Computed values

Compound; Space group; Theory; Remark; Heat of formation [eV atom⁻¹]; observed
LaAgIn3; I4mm, No. 107; BEEF-vdW; -; -0.31; -
Au2CuSi; P4/mmm; HSE06 hybrid DFT; doubtful: it includes the strain energy of another functional's geometry; 0.11; -
Fr2KH3; I4/mmm, No. 139; PET-MAD-S 1.6 (machine-learned potential); -; -0.13; -
La3Zn2Ge; Cmmm, No. 65; r2SCAN meta-GGA; -; -0.51; -
Ru2Rh3Al5; P4/mmm, No. 123; optB86b-vdW; doubtful: it includes the strain energy of another functional's geometry; -0.93; -
Sc4Sb2AsTe; Cmmm; GGA-PBEsol; -; -1.17; -
HfSn2GeO8; P2/m, No. 10; N12; -; -2.14; -
ordered BaS0.5Te0.5; R3m, No. 160; r2SCAN meta-GGA; -; -1.93; -
LaTlS2; R-3m, No. 166; HSE06 hybrid DFT; doubtful: it includes the strain energy of another functional's geometry; -1.67; -
Sr2YLuAg2Se6; Cm, No. 8; r2SCAN meta-GGA; -; -1.73; -
Ba2ScAlO5; Imma, No. 74; SCAN+rVV10; doubtful: it includes the strain energy of another functional's geometry; -3.50; -
Al3GaSb2Bi2; Fmm2, No. 42; MACE-MPA-0 (machine-learned potential); -; -0.05; -
Ag2TlInI4; P2/m, No. 10; MACE-MPA-0 (machine-learned potential); -; -0.50; -
SrPdP; P-6m2, No. 187; HSE06 hybrid DFT; -; -1.11; -
MoNbPd4; Pmmm; r²SCAN+SOC; -; -0.26; -
ordered Cd0.5Hg0.5S; Pmc21, No. 26; r2SCAN meta-GGA; -; -0.52; -
SrPbHf2S5O; Imm2, No. 44; DFT-LDA; doubtful: it includes the strain energy of another functional's geometry; -1.82; -
Mg4Cd2TeSe5; P1, No. 1; GGA-PBEsol; -; -0.93; -
InSiP; R3m, No. 160; optB88-vdW; doubtful: it includes the strain energy of another functional's geometry; -0.08; -
IrCuSn4; P4/mmm, No. 123; r2SCAN meta-GGA; -; -0.10; -
RbBe2F5; C2; GGA-PBEsol; -; -3.19; -
ScCu2Sn3; P6/mmm, No. 191; MS-B86bl; -; 0.06; -
Sc2GeSe4; R-3m, No. 166; r²SCAN+D3(BJ); -; -0.75; -
ordered Cd0.5Hg0.5Se; I-42d, No. 122; WC; doubtful: it includes the strain energy of another functional's geometry; -0.39; -
MgAgGaSe2S; P1; r2SCAN meta-GGA; -; -0.88; -
InSiTe3; C2/m, No. 12; DFT-LDA; doubtful: it includes the strain energy of another functional's geometry; -0.17; -
Ba2TiNbO6; Fm-3m, No. 225; r2SCAN meta-GGA; -; -3.28; -
BiSBr; P3m1, No. 156; RPA@r²SCAN; -; -0.66; BiSBr (Pnma): formation enthalpy = -168.2 kJ/mol (powder, 298 K, decomposition pressure measurements)
Ba3HfTi2O9; P-3m1; vdW-DF-cx; -; -3.53; -
KNa2Au3SbAs; R3m, No. 160; GGA-PBEsol; -; -0.39; -
Y2ZnAl; P4/mmm, No. 123; r2SCAN meta-GGA; -; -0.45; -
TiMoS4; R3m, No. 160; rVV10; -; -1.12; -